Y4SiAs2Se [#119]
functional: PBEsol
D(E) averaged from about 0.4 eV below to about 0.4 eV above EF: 0.190 states/eV per atom

Ti2As [#157], V(As)^{0} (site 2 of 2), 54-atom cell, As-rich
functional: r2SCAN+D3(BJ)
E_f: 3.68 eV

BaZrPd2Sb2 [P-3m1]
functional: WC
D(E) averaged from about 0.2 eV below to about 0.2 eV above EF: 0.476 states/eV per atom

Sc3RuPt2 [#123]
functional: PET-OMAD-S (machine-learned potential)
average volume per atom: 16.7 A^3/atom

W2IrCo [P4/mmm], Fe substituting for Co, 1 in 8
functional: HSE06
D(E) averaged from about 0.4 eV below to about 0.4 eV above EF: 0.378 states/eV per atom

Ti2MnFe [Fm-3m]
functional: LDA
D(E) averaged from about 0.2 eV below to about 0.2 eV above EF: 0.835 states/eV per atom
mean Fermi velocity ⟨vF⟩: 3.491 10⁵ m/s
degree of spin polarisation around EF: -19.10 %
largest local magnetic moment (spin contribution): 0.338 Bohr magnetons

Pb2SSe [#65]
functional: optB88-vdW
formation energy from the elements: -0.67 eV atom⁻¹

Ti4GeC2P [#187], P(Ge)^{0}, 32-atom cell, from the pure elements
functional: r2SCAN+D3(BJ)
E_f: -0.42 eV

La4PdPS2 [#10]
functional: r2SCAN
D(E) averaged from about 0.4 eV below to about 0.4 eV above EF: 0.625 states/eV per atom
G_VRH: 32.28 GPa
Hill-averaged Young's modulus: 84.62 GPa
Poisson's ratio (Hill): 0.311
longitudinal sound speed in the polycrystalline material: 4.482 km/s
transverse acoustic velocity vT in polycrystalline form: 2.348 km/s

pyrite platinum pernitride, Pb(Pt), 1 in 16
functional: r2SCAN
unit cell dimension a: 4.854 Å
average bond length at the dopant site (6 nearest neighbors): 2.221 Å
relative variation of the volume per atom: 2.103 %

Hf3Co4Si4 [Immm]
functional: OFR2
remark: doubtful: it includes the strain energy of another functional's geometry
formation energy from the elements: -0.80 eV atom⁻¹

RuRh5Al6 [#71], (001) face, 6.3 Å film
functional: r2SCAN+D3(BJ)-ATM
surface energy per unit area: 2.48 J m⁻²

MoCoNi2Si5 [#44], (010) face, 5.7 Å film
functional: PBEsol
D(E) averaged from about 0.2 eV below to about 0.2 eV above EF: 0.471 states/eV per atom

Ag2HgSiSe2Te2 [C2]
functional: MN12-SX
calculated maximum gap around the Fermi energy: 0.906 eV
calculated occupied-unoccupied gap: 0.906 eV

Hf2IrSi2, (100) film, about 8 Å thick (on the ordered crystal's own axes), with Co for the outermost Ir
functional: HSE06
calculated energy gap: 0.00 eV

Mg5AgSn4 [#123], H(i)^{0}, 40-atom cell
functional: r2SCAN+SOC
D(E) averaged from about 0.4 eV below to about 0.4 eV above EF: 0.382 states/eV per atom

Heusler ScPd2In, Pt(Pd), 1 in 16
functional: r2SCAN
unit cell dimension a: 6.533 Å
average bond length at the dopant site (8 nearest neighbors): 2.825 Å
relative variation of the volume per atom: 0.038 %

Ir4Pt5 [I4/mmm], neutral Pt vacancy (next to 6 Ir and 6 Pt), 27-atom cell, Ir-rich
functional: HSE06
remark: doubtful: it includes the strain energy of another functional's geometry
E_f: 1.08 eV

tetragonal perovskite SrNbO3 [#140], V(O)^{0} (4-fold site), 40-atom cell
functional: PBEsol
D(E) averaged from about 0.4 eV below to about 0.4 eV above EF: 0.278 states/eV per atom

Cu2HgSiSeTe3 [Cm], (010) surface, 8.5 Å film
functional: HSE06
remark: doubtful: the cells may differ in a second way, such as a distortion that only some of them made, so their differences needn't come from the stated change
ionization energy: 5.78 eV

InGa2BAs4 [#8], (010) face, 9.8 Å film
functional: PBEsol
surface energy per unit area: 0.49 J m⁻²

Fe3PtPdNi7 [Pmm2]
functional: r2SCAN
unit cell dimension a: 3.609 Å
b-axis length: 3.619 Å
lattice parameter c: 10.79 Å

FeInGaO4 [Imma], neutral Ga-on-Fe antisite, 28-atom cell, from the pure elements
functional: r2SCAN
E_f: 0.01 eV

MgPd4Zn2Ga [#123], Ga(Zn)^{0} (next to 4 Mg and 8 Pd), 32-atom cell
functional: PBEsol
D(E) averaged from about 0.4 eV below to about 0.4 eV above EF: 0.309 states/eV per atom

TiRu3O8 [P2/m], neutral Ti-on-Ru antisite (site 2 of 2), 48-atom cell
functional: HSE06
D(E) averaged from about 0.4 eV below to about 0.4 eV above EF: 0.258 states/eV per atom

hcp aluminum [#194]
functional: PET-MAD-S 1.6 (machine-learned potential)
average volume per atom: 16.0 A^3/atom
measured: Al (Fm-3m): volume = 16.41 Å³/atom (diffraction)

MgHf4In5 [#123], (101) face, 6.1 Å film
functional: HSE06
work function: 3.67 eV

PdAuSn8 [#13]
functional: r2SCAN
unit cell dimension a: 6.700 Å
b-axis length: 13.02 Å
lattice parameter c: 6.517 Å
ρ: 8.377 g cm⁻³
⟨dNN⟩: 2.828 Å
angle β between the conventional lattice vectors a and c: 119.1 degrees

cubic boron arsenide [#216]
functional: LAK
median optical excitation energy: 6.217 eV

YSc3Ni4 [#166], (10-10) face, 6.4 Å film
functional: r2SCAN+rVV10
work function: 3.31 eV

MgCe2Si2 [#127]
functional: PBEsol
unit cell dimension a: 7.213 Å
lattice parameter c: 4.269 Å

Ti4ZnGeC2 [P-6m2], (11-20) surface, 6.1 Å film
functional: PBEsol
D(E) averaged from about 0.2 eV below to about 0.2 eV above EF: 0.763 states/eV per atom